Calculated properties

When MoI2 [Cmce] is calculated with optB88-vdW, the atomic volume is 35.4 Å3/atom. Experiment gives it a volume of 34.64 Å³/atom (diffraction).
When K2S (potassium sulfide) [No. 225] is calculated with PBE, the atomic volume is 34.6 Å3/atom. As measured, it has a volume of 33.65 Å³/atom (diffraction).
We ran r2SCAN+D4 on scheelite-type barium tungstate and found that its atomic volume is 16.6 Å3/atom.
When Pd2ZrIn [No. 225] is calculated with r2SCAN, the atomic volume is 17.8 Å3/atom.
We ran AM05 on AuTeI [P21/c] (remark: it relaxed far from the starting structure) and found that its atomic volume is 55.0 Å3/atom. When AuTeI (P21/c) is measured, the volume is 32.36 Å³/atom (diffraction).
When rhombohedral cesium germanium bromide is calculated with rev-vdW-DF2, the atomic volume is 34.9 Å3/atom.
When B2 cobalt aluminide [No. 221] is calculated with r2SCAN, the atomic volume is 11.3 Å3/atom.
We ran PBE+D3 on face-centered cubic iridium and found that its atomic volume is 14.2 Å3/atom. In experiments on it, the volume is 14.15 Å³/atom (diffraction).
When Nd4InSbS9 [No. 96] is calculated with SCAN, the atomic volume is 24.1 Å3/atom. Experimentally, it has a volume of 23.53 Å³/atom (293 K, diffraction).
We ran revPBE on aragonite-type strontium carbonate and found that its atomic volume is 14.0 Å3/atom. Experiment gives it a volume of 12.76 Å³/atom (diffraction).
When pyrite iron disulfide [No. 205] is calculated with HSE06+D3, the atomic volume is 12.8 Å3/atom. Measurements on it find a volume of 13.25 Å³/atom (diffraction).
When cubic Y2O3 [Ia-3] is calculated with HSE06, the atomic volume is 14.8 Å3/atom. In experiments on it, the volume is 14.90 Å³/atom (295 K, diffraction).
When defect chalcopyrite zinc thiogallate [No. 82] is calculated with r2SCAN, the atomic volume is 20.9 Å3/atom.
We ran PBE on Tl2Ba2CaCu2O8 (Tl-2212) [No. 139] and found that its atomic volume is 15.3 Å3/atom. When it is measured, the volume is 14.52 Å³/atom (diffraction).
When monoclinic zinc diarsenide is calculated with vdW-DF3-opt2, the atomic volume is 23.5 Å3/atom. Measurements on it find a volume of 23.29 Å³/atom (diffraction).
When CuMnO2 [C2/m] is calculated with vdW-DF3-opt2, the atomic volume is 11.4 Å3/atom. Experimentally, it has a volume of 11.38 Å³/atom (diffraction).
When Ag2MoI4O14 [No. 15] is calculated with BEEF-vdW, the atomic volume is 16.6 Å3/atom. Measurements on Ag2MoI4O14 (C2/c) find a volume of 14.80 Å³/atom (293 K, diffraction).
We ran LDA on Bi2I4O13 [No. 19] and found that its atomic volume is 14.5 Å3/atom. As measured, Bi2I4O13 (P212121) has a volume of 15.62 Å³/atom (163 K, diffraction).
When BaLa2In2Se7 [No. 55] is calculated with HSEsol, the atomic volume is 26.9 Å3/atom.
We ran r2SCANh on Na [Im-3m] and found that its atomic volume is 37.7 Å3/atom. In experiments on it, the volume is 37.71 Å³/atom (5 K, diffraction).
We ran PBEsol on PdCrO2 [R-3m] and found that its atomic volume is 10.8 Å3/atom.
We ran revPBE+D3 on LaTi2Al20 [Fd-3m] and found that its atomic volume is 16.4 Å3/atom. In experiments on it, the volume is 17.52 Å³/atom (298 K, diffraction).
When HgSO4 (mercuric sulfate) [No. 31] is calculated with LDA, the atomic volume is 12.2 Å3/atom. As measured, it has a volume of 12.59 Å³/atom (diffraction).
We ran MS2 on YCo3B2 [No. 191] and found that its atomic volume is 10.7 Å3/atom. Experiment gives it a volume of 11.11 Å³/atom (diffraction).